In experiments on LaWN3 (R3c), the smallest direct gap is 2.2 eV (powder). According to QSGW, perovskite lanthanum tungsten nitride has a minimum vertical gap Eg,dir in qsGW of 2.37 eV.

According to r²SCAN+rVV10, orthorhombic PbCu2S2 (102) [#62] (remark: perhaps lowered by a distortion) has a surface energy per unit area of 0.54 J m⁻².

At the derived from HSE06, and from the study of doping limits (r²SCAN+rVV10, against HSE06's band edges) level, orthorhombic In4Sb3P [#25] shows a width of the Fermi-level window between the doping limits of 1.67 eV.

According to HSE06, as a correction to r²SCAN+rVV10, orthorhombic KTmHgS3 (010) [#63] (remark: 4f levels left out) has a HSE06-calculated ionization energy (IE) of 4.02 eV and an EA (HSE06, most stable surface) of 1.08 eV.

According to r²SCAN, the (010) surface of La3Ru2Sn3 [Cmcm] has a surface energy per unit area of 0.57 J m⁻².

According to r²SCAN, tetragonal CuHg2BS4 (100) [#82] has a VBM depth below vacuum of 5.09 eV.

At the r²SCAN, against HSE06's band edges level, Co on In's site in bixbyite In2O3 [Ia-3] shows a donor level below the CBM of 1.12 eV, a trap depth of the deepest defect level, relative to the nearest band edge of 1.12 eV, a photon energy ħω_max at the maximum of the defect emission band of 1.03 eV and a classical energy barrier to non-radiative capture at the defect of 0.59 eV.

According to r²SCAN+rVV10, trigonal Sr9Sn3N2 [#164] has a mean atomic volume of 30.8 Å^3/atom.

In experiments on TiSi2 (Fddd), the bulk modulus is 148.9 GPa (single crystal, Hill average of Nakamura's measured elastic constants). At the GGA-PBEsol level, C54-titanium disilicide shows a bulk modulus of 153 GPa.

According to r²SCAN+rVV10, rhombohedral Cd3ZnTe4 [#160] has a mean atomic volume of 33.2 Å^3/atom.

At the HSE06 level, Tl6PbI8 [R-3] shows a calculated VBM–CBM gap of 3.22 eV.

According to r²SCAN, tetragonal Fe3Co4 [#139] has a bulk modulus of 203 GPa.

According to r²SCAN, tetragonal Ti6Ga2C [#123] has a density ρ of 5.34 g/cm³, a signed distance to the hull of all other phases (positive above) of 36 meV/atom, a crystal binding energy relative to isolated atoms of 5.14 eV/atom and a DOS(EF) of 0.70 per eV per atom.

According to r²SCAN, orthorhombic SrPtZn (011) [#63] has a surface energy per unit area of 0.75 J m⁻².

At the r²SCAN level, rhombohedral Zn4Se3S [#160] shows an electronic contribution to the dielectric constant from r2SCAN of 6.16.

At the PET-MAD, by heating in classical dynamics level, monoclinic Pt3Si [#12] (temperature: 1600) shows a temperature of the first symmetry change of the time-averaged structure in molecular dynamics with a universal interatomic potential of 550 K.